DFT results

HISS run on CoNi3Pd2 [P2/m] (remark: doubtful: the cell isn't fully relaxed) finished: mean atomic volume = 13.3 Å³/atom
r2SCAN+SOC run on W2RhC [P6_3/mmc] finished: mean atomic volume = 13.0 Å³/atom
MACE-MPA-0 (machine-learned potential) run on La3ZnCdSn2 [Imm2] finished: mean atomic volume = 30.0 Å³/atom
r2SCAN run on LiCdPTe4 [I-4], -1.6% [110] uniaxial strain finished: mean atomic volume = 34.1 Å³/atom
optB88-vdW run on BaO3 [Aea2] finished: mean atomic volume = 16.7 Å³/atom
PET-OMAD-S (machine-learned potential) run on LuInSi2O7 [C2] finished: mean atomic volume = 12.4 Å³/atom
PET-OMAD-S (machine-learned potential) run on Sr2PtZn [R3m] finished: mean atomic volume = 32.0 Å³/atom
PET-OMat-S (machine-learned potential) run on Y2Ni2Si [Immm] finished: mean atomic volume = 18.0 Å³/atom
HSE06 run on HfZrMoIr [F-43m] finished: mean atomic volume = 17.5 Å³/atom
EAM (force field) run on Pt2Cu5Ni [I4/mmm] finished: mean atomic volume = 11.7 Å³/atom
HSE06 run on PbZn3SSe3 [Cm] finished: mean atomic volume = 25.1 Å³/atom
rev-vdW-DF2 run on SiC [Cmmm], +0.8% biaxial strain in the (001) plane finished: mean atomic volume = 14.8 Å³/atom; vs experimental value: unstrained SiC (R3m): volume 10.35 Å³/atom (diffraction)
Stillinger-Weber (force field) run on ordered Cd0.4Hg0.4Zn0.2Se [Cm], -1.5% biaxial strain parallel to (001) finished: mean atomic volume = 26.4 Å³/atom
PBEsol run on SrAlF6 [Fm-3m], +1.2% biaxial strain parallel to (001) finished: mean atomic volume = 18.9 Å³/atom
HSE06 run on Ba2Sr4Ni2SO7 [P-1] finished: mean atomic volume = 18.4 Å³/atom
r2SCAN run on MgSe2 [I4/mcm] finished: mean atomic volume = 21.0 Å³/atom
rVV10 run on carbon dioxide [P4_2/mnm], under an applied pressure of 4 GPa finished: mean atomic volume = 11.4 Å³/atom; vs experimental value: CO2 (Pa-3) at ambient pressure: volume 14.82 Å³/atom (150 K, diffraction)
PBEsol run on Rh5Cu [P4/mmm], under an applied pressure of 8 GPa finished: mean atomic volume = 12.8 Å³/atom
WC run on Mg3GeS4 [I-42m] finished: mean atomic volume = 23.7 Å³/atom
HSE06 run on TiAg [Pmma], -1.2% biaxial strain in the (010) plane finished: mean atomic volume = 17.2 Å³/atom; vs experimental value: unstrained TiAg (P4/mmm): volume 17.17 Å³/atom (diffraction)
rev-vdW-DF2 run on Pd3Zn [Pmmm] finished: mean atomic volume = 14.6 Å³/atom
rev-vdW-DF2 run on ordered Cs1.5Rb0.5LiP [Pm], -1.5% [100] uniaxial strain finished: mean atomic volume = 34.7 Å³/atom
r2SCAN+SOC run on MoTiSiGe3 [C2], -2.25% biaxial strain in the (010) plane finished: mean atomic volume = 14.7 Å³/atom
rigid-ion Morse (force field) run on calcium oxide [P6_3/mmc] finished: mean atomic volume = 16.8 Å³/atom; vs experimental value: CaO (Fm-3m): volume 13.92 Å³/atom (298 K, diffraction)